{"formula": "gallium arsenide", "sg": "P4_2/mnm", "xc": "GGA-PBEsol", "V/N [Å³/atom]": 23.9, "expt.": "GaAs (F-43m): volume 22.59 Å³/atom (diffraction)"}
{"formula": "TiSiTa2C4", "sg": "P2/m", "xc": "HSE", "V/N [Å³/atom]": 10.1}
{"formula": "intermetallic ScTiZr6Cu4", "sg": "I4mm", "xc": "r²SCAN+D3(BJ)", "V/N [Å³/atom]": 18.3}
{"formula": "ordered Ba0.5Sr0.5Te", "sg": "P4/mmm", "xc": "PET-OMat-S (machine-learned potential)", "V/N [Å³/atom]": 41.5}